At the r²SCAN level, CuKCl₂ in I4̄2d shows a V/N of 24 Å3/atom.
At the SevenNet-l3i5 (machine-learned potential) level, Ag₄AuPd₃Sc₄ in Imm2 shows a polycrystalline shear wave velocity of 1.828 km/s and a Debye temperature from elastic constants of 232.7 K.
According to HSE, GeSi3O8 in P-4 has a formation enthalpy of -2.6 eV per atom.
According to GGA-PBEsol, anatase-type ZrO2 in I41/amd has a V/N of 14 Å3/atom. Experiment gives ZrO2 (P21/c) a volume of 11.72 Å³/atom (diffraction).
At the GGA-PBEsol level, Ta3MoO6 in R3 (on the lattice of V3MoO6) shows a density of states within about 0.2 eV of the Fermi energy of 0.541 states/eV per atom.
According to HSE, Al₄P₂AsSb in P3m1 has a calculated minimum direct band gap of 1.156 eV.
At the r2SCAN+D4 level, Au₂KCs₃As₂ in Pm (remark: doubtful: it includes the strain energy of another functional's geometry) shows a formation enthalpy of -0.6 eV per atom.
At the MACE-MPA-0 (machine-learned potential) level, SnCoMn₂ in F4̄3m (-1% biaxial strain in the (111) plane) shows an E_strained − E_unstrained of 2.566 meV per atom and a direction-averaged in-plane stress σip (positive for tension) of -3.045 GPa.
According to GAM, Zn₂Ba₂AsSbF₂ in P4mm (-1% uniaxial strain along [100]) (remark: doubtful: the k-mesh, or the interpolation on it, may be too coarse) has a lowest q = 0 optical phonon frequency ν_opt (minus sign if imaginary) of -30.21 cm^-1.
At the GGA-PBEsol level, Na6S2Se in I4/mmm (remark: doubtful) shows a harmonic mean of the directional hole effective masses of 0.948 m₀.
According to BEEF-vdW, zinc-blende gallium nitride (+3% biaxial strain in the (110) plane) has a V/N of 12 Å3/atom. In experiments on unstrained GaN (P63mc), the volume is 11.52 Å³/atom (diffraction).
At the r²SCAN level, W2Nb3C5 in P-6m2 (on the lattice of W2Mo3C5) shows a density of states within about 0.2 eV of the Fermi energy of 0.459 states/eV per atom.
At the HSE12s level, IrRuMnNb in F4̄3m (+1% biaxial strain in the (111) plane) shows a calculated band gap of 0.0 eV.
According to optB88-vdW, AgY₃Mg₂ in P4/mmm has a formation enthalpy of -0.2 eV per atom.
According to r²SCAN, zinc pyroarsenate in C2/c (remark: doubtful: two programs disagree under PBEsol) has an average As-site bond length (4 nearest neighbors) of 1.691 Å.
According to GGA-PBEsol, NbTaLu₂O₈ in I4̄ has a harmonic mean of the directional hole effective masses of 1.901 m₀ and a highest zone-center phonon frequency of the computed cell of 797.2 cm^-1.
According to N12, ruthenium aluminide in P2/m (on the lattice of AgAl) has a density of states within about 0.2 eV of the Fermi energy of 1.038 states/eV per atom.
At the GGA-PBEsol level, AlCu₇ in Fm3̄m (on the lattice of Rh7Al) (remark: without LO-TO splitting) shows a highest Γ-point phonon frequency of 233 cm^-1.
According to SCAN+rVV10, K3Ta2BiO9 in P-3m1 has a V/N of 13 Å3/atom.
At the SevenNet-0 (machine-learned potential) level, NiAlLa₂O₆ in C2/m (remark: doubtful: the cell and its end members may not have kept one structure) shows a formation energy referenced to the Imma phases of LaNiO₃ and LaAlO₃ of 37.76 meV per atom.
According to HSE06+D3(BJ), NbBrCl in P3m1 (on the lattice of VBrCl) (remark: doubtful: a missing or small moment may come from starting with too little spin, or none; without LO-TO splitting) has a highest Γ-point phonon frequency of 269 cm^-1.
At the r²SCAN level, Al₆Ga₃ZrHf₂ in Fmmm (+1.6% biaxial strain in the (001) plane) shows a density of states within about 0.4 eV of the Fermi energy of 0.287 states/eV per atom, an E_strained − E_unstrained of 7.880 meV per atom and a direction-averaged in-plane stress σip (positive for tension) of 4.404 GPa.
According to SevenNet-l3i5 (machine-learned potential), GaCo₂Y₃ in P4/mmm (-0.75% biaxial strain in the (001) plane) has a V/N of 20 Å3/atom.
According to r²SCAN, PdBaS₂O₆ in C2/c has an average S-site bond length (3 nearest neighbors) of 1.550 Å.
At the mBEEF level, Cd₂MgS₂Te in P3m1 (at 6 GPa) shows a V/N of 25 Å3/atom.
According to GGA-PBEsol, Al₂PAs in R3m has a V/N of 22 Å3/atom.
According to HSE12s, Sc3In in P63/mmc (on the lattice of Ti3In) has a lowest q = 0 optical phonon frequency ν_opt (minus sign if imaginary) of 28.45 cm^-1.
According to GGA-PBEsol, silicon in Cmmm has a calculated band gap of 0.0 eV. When Si (Fd-3m) is measured, the band gap is 1.14 eV (undoped).
At the MACE-MPA-0 (machine-learned potential) level, ScB₄N₅ in I4̄m2 (remark: without LO-TO splitting) shows a highest Γ-point phonon frequency of 1059 cm^-1.
At the HSE03 level, PdNb₂Si₂ in Immm shows a lowest q = 0 optical phonon frequency ν_opt (minus sign if imaginary) of 105.4 cm^-1.
At the BEEF-vdW level, Pd₃Ru in Pm3̄m shows a lowest q = 0 optical phonon frequency ν_opt (minus sign if imaginary) of 147.2 cm^-1.
At the OFR2 level, Zn₅MgS₃Se₃ in P3m1 shows an electron effective mass m* of 0.17 m₀.